First-principles data

Sr2YSbO6 (Fm-3m, #225) / GLLB-SC / computed bandgap energy 6.92 eV
TiVW2N2 (C2, #5) / MS2 / mean density of states in a window of roughly ±0.4 eV centred on EF 0.427 states/eV per atom
Pt3Se4Te2 (P3m1) / rev-vdW-DF2 / lattice constant a 3.892 Å / c 15.04 Å / calculated density 9.730 g/cm^3 / average nearest-neighbor distance 2.596 Å / smallest first-neighbour distance of tellurium 2.653 Å / d_max from Te to its first coordination shell 2.659 Å
Mg2HfGeO6 (R3, #146), +0.75% biaxial strain parallel to (0001) / DFT-PBE / lattice constant a 5.235 Å / c 13.94 Å / calculated density 5.960 g/cm^3 / average nearest-neighbor distance 1.988 Å / smallest first-neighbour distance of hafnium 2.047 Å / d_max from Hf to its first coordination shell 2.181 Å
Pd3NiGe2Si2 (Pm, #6) / DFT-PBEsol / volume 14.6 Å³/atom
TaSiC2 (P3m1, #156) / PET-OMat-S (machine-learned potential) / frequency of the lowest Γ-point optical mode (negative values denote imaginary frequencies) 36.11 cm^-1
Nb4Ni3P8 (P-4m2) / SevenNet-l3i5 (machine-learned potential) (remark: without LO-TO splitting) / top zone-centre optical mode 432 cm^-1
GeSiP2 (Cm, #8), +3% biaxial strain parallel to (010) / PET-OMat-S (machine-learned potential) / energy difference ΔE with respect to the unstrained lattice 16.09 meV atom⁻¹ / average in-plane normal stress (+ tensile, − compressive) 4.790 GPa
strontium monoselenide (SrSe) (Fm-3m, #225), +3.6% [001]/[110] shear strain / DFT (LDA) / static dielectric constant ε0 11.3 [lab value: unstrained SrSe (Fm-3m): static permittivity = 8.5]
cubic indium(III) phosphide (F-43m, #216), uniaxially strained by -1% along [110] / Vashishta (force field) / volume 25.2 Å³/atom [lab value: unstrained InP (F-43m): volume = 25.03 Å³/atom (diffraction)]
ZrAsBr, two-dimensional crystal, +2.4% in-plane uniaxial strain perpendicular to the shortest lattice vector, other dimensions fixed / DFT-PBEsol / energy difference ΔE with respect to the unstrained lattice 3.528 meV atom⁻¹ / uniaxial membrane stress (negative in compression) 1.246 N/m
GaAl5PAs5 (P3m1, #156) / DFT (r2SCAN) / mean density of states in a window of roughly ±0.4 eV centred on EF 0.233 states/eV per atom